Calculated properties

B2 CoFe, As_Co defect, 1 of 16 replaced by GGA-PBEsol -> lattice constant a 2.803 Å, average bond length at the dopant site (8 nearest neighbors) 2.422 Å, ΔV/V (per-atom volumes) 0.130 %
Sn3Ge3STe5 in P1, neutral Ge vacancy (next to 2 S and 4 Te), 24-atom cell, from the pure elements by DFT-LDA (remark: doubtful: it includes the strain energy of another functional's geometry) -> defect formation energy 0.65 eV
CoTa₂ in I4/mcm, Na_Ta defect, 1 of 16 replaced by HSE -> ΔE_sub 4.02 eV
ZrNb3C4 in R-3m, neutral Zr vacancy, 32-atom cell by r²SCAN -> mean radial displacement of the defect's first coordination shell (positive outward) 0.064 Å, largest atomic shift in the host crystal 0.071 Å
V₃W in P4/mmm by r²SCAN-L -> density of states N(E) averaged over approximately EF ± 0.4 eV 1.363 states/eV per atom
MgScGa in P63/mmc, (10-10) surface, 8.2 Å film by r²SCAN -> density of states N(E) averaged over approximately EF ± 0.2 eV 0.973 states/eV per atom
MgPt₂Y in Fm3̄m, neutral V_Pt defect, periodic cell with 32 atoms by BEEF-vdW -> density of states N(E) averaged over approximately EF ± 0.4 eV 0.452 states/eV per atom
Cu3SbTe4 in I-42m, (100) surface, 15.1 Å film by r²SCAN -> E_surf 0.48 J m⁻²
NiPTa₄(101) surface in P4/mcc, 3.8 Å thick film by HSE -> calculated band-gap energy 0.00 eV
MnO₆Sr₂W in P2₁/c by PBEsol+U (remark: not the ground state) -> maximum local spin moment 4.517 μB; vs experimental value: ordered moment = 4.54 μB (for Mn, 2.4 K, neutron powder diffraction)
CuRh₃ in R3̄m by GGA-PBEsol -> density of states N(E) averaged over approximately EF ± 0.2 eV 1.123 states/eV per atom, mean carrier speed at the Fermi energy 4.363 10⁵ m/s, Hill-averaged shear modulus GH 129.7 GPa, aggregate Young's modulus Y (VRH) 333.1 GPa, stiffness matrix element C11 470.6 GPa, stiffness matrix element C12 161.4 GPa
AuCdCsSe₂ in C2/m, neutral V_Se defect, periodic cell with 30 atoms by r²SCAN -> mean radial displacement of the defect's first coordination shell (positive outward) -0.334 Å, largest atomic shift in the host crystal 0.661 Å
Cd₆STe₅ in P3m1, Ag_Cd defect (site 4 of 6), 1 of 18 replaced by r²SCAN -> ΔE_sub 1.48 eV
Cu₃GeMg₂ in P6₃/mmc, Li_Mg defect, 1 of 12 replaced by DFT-LDA -> density of states N(E) averaged over approximately EF ± 0.4 eV 0.207 states/eV per atom
La₂Pt₃Si₄Sn in C222, Pb_Si defect (site 2 of 3), 1 of 12 replaced by HSE (remark: doubtful: it includes the strain energy of another functional's geometry) -> ΔE_sub 2.16 eV
Ag₄BaMg₂Zn in R3̄m, Au_Ag defect (13-fold site), 1 of 16 replaced by GGA-PBEsol -> density of states N(E) averaged over approximately EF ± 0.4 eV 0.426 states/eV per atom
BaSr3S4 in P4/mmm by GGA-PBEsol -> Debye temperature ΘD from the average sound velocity 308.3 K
FeGa₂Ir₃(101) surface in P4/mmm, 11.4 Å thick film by mBEEF (remark: doubtful: it includes the strain energy of another functional's geometry) -> E_surf 2.38 J m⁻²
Mg₃O₆W in P2₁/c, vanadium at the W position, 1 of 4 replaced by DSH (remark: doubtful: the k-mesh, or the interpolation on it, may be too coarse) -> calculated electronic gap between occupied and empty levels 1.090 eV
Pt₃U(101̄0) surface in P6₃/mmc, 9.8 Å thick film by DFT-LDA -> density of states N(E) averaged over approximately EF ± 0.2 eV 1.816 states/eV per atom, degree of spin polarisation around EF 72.43 %, maximum local spin moment 1.428 μB
zinc-blende beryllium selenide in F4̄3m, Si_Be defect, 1 of 27 replaced by DD-r²SCANH -> calculated largest Eg near the Fermi energy 1.731 eV, calculated electronic gap between occupied and empty levels 1.357 eV; vs experimental value: undoped BeSe (adamantine, F-43m): band gap = 4.3 eV (300 K)
NiSi₂Sr in R3̄m, Sb_Si defect, 1 of 16 replaced by DFT-LDA -> density of states N(E) averaged over approximately EF ± 0.4 eV 0.339 states/eV per atom
SrZn5 in P6/mmm, Ga substituting for Zn (6-fold site), 1 in 30 by r²SCAN+SOC (remark: doubtful: it includes the strain energy of another functional's geometry) -> ΔE_sub -0.08 eV
nickel nitride in P6₃22, Zn_Ni defect, 1 of 18 replaced by DFT-LDA -> density of states N(E) averaged over approximately EF ± 0.4 eV 0.589 states/eV per atom
Br₂CdI₂Pb in C2/m, neutral V_Pb defect, periodic cell with 36 atoms by vdW-DF2 -> calculated largest Eg near the Fermi energy 2.423 eV, calculated electronic gap between occupied and empty levels 0.000 eV
Pd₅Se₂ in C2/c by GGA-PBEsol -> Debye temperature ΘD from the average sound velocity 224.3 K
As₄Ga₂In₃Sb in Cm by GGA-PBEsol -> mean atomic volume 27.0 Å^3/atom
Ca₂CoIn₈ in P4/mmm, neutral V_Ca defect, periodic cell with 33 atoms by r²SCAN -> density of states N(E) averaged over approximately EF ± 0.4 eV 0.456 states/eV per atom
NiPt₂(100) surface in I4/mmm, 8.1 Å thick film by HSE (remark: doubtful: it includes the strain energy of another functional's geometry) -> E_surf 2.02 J m⁻²
AsSSe₆Sn₃Ti in Cm, dopants on mutually distant sites by optB86b-vdW -> density of states N(E) averaged over approximately EF ± 0.4 eV 0.358 states/eV per atom
CsCuF3 in P4/mbm, (100) surface, 6.4 Å film by EV93 (remark: doubtful) -> work function φ 4.87 eV
bismuth monotelluride in P3̄m1, Sr_Bi defect (site 3 of 3), 1 of 18 replaced by rev-vdW-DF2 (remark: doubtful: the moment doesn't fit the electron count, so bands are partly filled on this k-mesh) -> total spin moment ms of the cell 0.557 μB, maximum local spin moment 0.055 μB